First-principles data

Calculations on antifluorite K2Se with GW (G₀W₀@PBE) yield a computed smallest direct gap of 4.133 eV.
Measurements on GaP0.5As0.5 (alloy, F-43m) find a smallest direct gap of 2.04 eV (polycrystal, 1e+17 carriers per cm³, 300 K, electroreflectance). With HSE03, we obtain for CuAu-ordered GaP0.5As0.5 [P-4m2] (keeping the Al2PAs lattice) a computed smallest direct gap of 1.740 eV.
As measured, ScCuO2 (R-3m) has an optical gap of 3.88 eV (3-layer polytype, powder, UV-vis absorption spectra). Calculations on delafossite ScCuO2 [R-3m] with r²SCAN yield a computed smallest direct gap of 2.514 eV.
With HSE03, we obtain for a 2D sheet of W2MoS3Se3 a computed smallest direct gap of 1.994 eV.
As measured, BAs (F-43m) has a smallest direct gap of 4.12 eV (298 K, ellipsometry). Calculations on BAs [P-6m2] with GFN1-xTB (tight binding) yield a computed smallest direct gap of 0.485 eV.
Calculations on Ca3GeS [Imma] (uniaxial strain ε = -4.5% along [010]) with GGA-PBEsol yield a computed smallest direct gap of 0.503 eV.
In the lab, CdTiO3 (R-3) shows a band gap of 4.0 eV (film, 151.04 nm, UV-Vis transmission). With HSE, we obtain for ilmenite-type CdTiO3 (biaxially strained by +2% in the (0001) plane) a computed smallest direct gap of 4.697 eV.
Experimentally, unstrained SbSI (paraelectric, Pnma) has a smallest direct gap of 1.88 eV (along c, 298 K, E parallel to c, absorption edge). Calculations on SbSI [Pnma] (uniaxial strain ε = +2.25% along [001]) with HSE (remark: doubtful: the step to a band edge, which was taken from another method's bands, may not hold here) yield a computed smallest direct gap of 2.307 eV.
Measurements on CdS (P63mc) find a band gap of 2.42 eV (bulk). Calculations on wurtzite CdS [P63mc] with r2SCAN+D3(BJ) yield a computed smallest direct gap of 1.670 eV.
With HSE, we obtain for SrAg4PbO4 [C2] (-3% biaxial strain in the (010) plane) a computed smallest direct gap of 2.986 eV.
With LDA, we obtain for In3GaP2As2 [Cm] (uniaxial strain ε = +1% along [010]) (remark: doubtful: the gap is so narrow that the bands may be crossed or inverted) a computed smallest direct gap of 0.134 eV.
Calculations on In2Al5Sb7 [I-4m2] with GGA-PBEsol yield a computed smallest direct gap of 0.830 eV.
Calculations on Sn3S2Se4 [P3m1] with HSE yield a computed smallest direct gap of 1.603 eV.
With r2SCAN+D3(BJ), we obtain for Mg2CdZn3O6 [Cm] (-2.25% uniaxial deformation along [001], cell otherwise fixed) a computed smallest direct gap of 1.671 eV.
With HSE06@PBE, we obtain for PbAl2ZrO6 [R32] (keeping the BaAl2ZrO6 lattice) a computed smallest direct gap of 4.363 eV.
With LDA, we obtain for PbCdS2 [R-3m] (on the lattice of PbCdSe2) a computed smallest direct gap of 0.870 eV.
With GGA-PBE, we obtain for Hf2SnSiO8 [I-4m2] (biaxially strained by -1% in the (100) plane) a computed smallest direct gap of 3.475 eV.
Measurements on KI (Fm-3m) find a band gap of 6.2 eV (B1 (NaCl-type)). Calculations on KI [Fm-3m] with r²SCAN yield a computed smallest direct gap of 4.630 eV.
Calculations on SrCaSTe [R3m] (uniaxial strain ε = +1% along [0001]) with GGA-PBE yield a computed smallest direct gap of 2.288 eV.
With PBE0@PBE, we obtain for AlB5N6 [R32] (biaxially strained by -2% in the (0001) plane) a computed smallest direct gap of 6.081 eV.
Calculations on BiAl3O6 [Pm] with HSE06@PBE yield a computed smallest direct gap of 1.617 eV.
With HSE06@PBE, we obtain for SnGeSi2O8 [P3] (biaxially strained by +1.6% in the (0001) plane) a computed smallest direct gap of 5.383 eV.
Measurements on SiC (cubic, F-43m) find a smallest direct gap of 6.0 eV (300 K). Calculations on 4H-SiC with WC yield a computed smallest direct gap of 3.272 eV.
As measured, unstrained CdTeMoO6 (tetragonal, P-421m) has a band gap of 3.59 eV. Calculations on CdTeMoO6 [P-421m] (+2% biaxial strain in the (001) plane) with HSE06@PBE yield a computed smallest direct gap of 4.795 eV.
With GGA-PBEsol, we obtain for a sheet of MoW3Se6Te2 a computed smallest direct gap of 1.374 eV.
With GGA-PBEsol, we obtain for In3GaAl2P6 [P3m1] (+2.25% shear, axes [11-20] and [0001]) a computed smallest direct gap of 0.790 eV.
With rev-vdW-DF2, we obtain for Y4Ti3SnO14 [R-3m] (+3% shear, axes [1-100] and [11-20]) a computed smallest direct gap of 2.972 eV.
Calculations on ordered CsCl0.5Br0.5 [P4/mmm] (biaxially strained by +2.4% in the (001) plane) with GGA-PBE yield a computed smallest direct gap of 4.762 eV.
With HSE06@PBE, we obtain for GeSi2O6 [C222] (uniaxial strain ε = +3% along [001]) a computed smallest direct gap of 6.636 eV.
Experimentally, GeBi4Te7 (P-3m1) has a band gap of 0.21 eV (electrical resistivity). Calculations on GeBi4Te7 [P-3m1] with HSE03 yield a computed smallest direct gap of 0.635 eV.
With LDA, we obtain for CdZnSn4O10 [Amm2] a computed smallest direct gap of 0.889 eV.
In experiments on BaTiO3 (Pm-3m), the band gap is 3.41 eV (thermal gap from high-temperature equilibrium conductivity (above 600 C), conductivity minimum vs PO2). Calculations on cubic BaTiO3 [Pm-3m] with GW (G₀W₀@PBEsol) yield a computed smallest direct gap of 3.252 eV.